Computed values

1. ZnNaAgSnSe4 [C2], 2 GPa: PET-OMat-S (machine-learned potential) cell volume per atom 24.7 A^3/atom
2. Bi4SeTe5 [Cm]: HSE06@PBE (remark: doubtful: the step to a band edge, which was taken from another method's bands, may not hold here) calculated Eg^dir 0.480 eV
3. PbSbO3 [Pm-3m]: GGA-PBEsol cell volume per atom 14.5 A^3/atom
4. Zn4S2SeTe [P3m1], P3m1 ordering, 20% unlike pairs: Stillinger-Weber (force field) cell volume per atom 22.9 A^3/atom
5. epsilon-tantalum mononitride [P-62m], +2% biaxial strain parallel to (0001): PET-OMAD-S (machine-learned potential) cell volume per atom 11.6 A^3/atom [expt.: unstrained TaN (P-62m): volume 11.34 Å³/atom (diffraction)]
6. TiSnSi2O8 [Immm]: GGA-PBE reciprocal of the direction-averaged inverse hole effective mass 1.735 m_0
7. Hf2ZrTiSe8 [I-4]: GGA-PBEsol (remark: doubtful: the gap is so narrow that the bands may be inverted) me* 1.12 m_0
8. TiHfCN [P4/mmm], -0.8% axial strain in the [001] direction: GGA-PBEsol lattice constant a 3.156 Å, unit-cell edge length c 4.335 Å, crystal density 9.705 g/cm^3, average nearest-neighbor distance 2.167 Å, shortest Hf–neighbor distance in the first coordination shell 2.167 Å, longest Hf–X distance (X = first-shell neighbor) 2.232 Å
9. SbGaN2 [P3m1]: DFT-LDA formation energy 0.04 eV/atom
10. SrTiO2Se [Pmm2], at 2.5 GPa: DFT-LDA lowest zone-center optical phonon frequency (negative if imaginary) -124.8 1/cm
11. MgZnO2 [P3m1], 2.5 GPa: GGA-PBE calculated bandgap energy 1.57 eV [expt.: Mg0.5Zn0.5O (alloy): band gap 4.5 eV (film, metastable solid solution)]
12. TiZr2S4Se2, two-dimensional structure: GGA-PBE (remark: doubtful) me* 0.49 m_0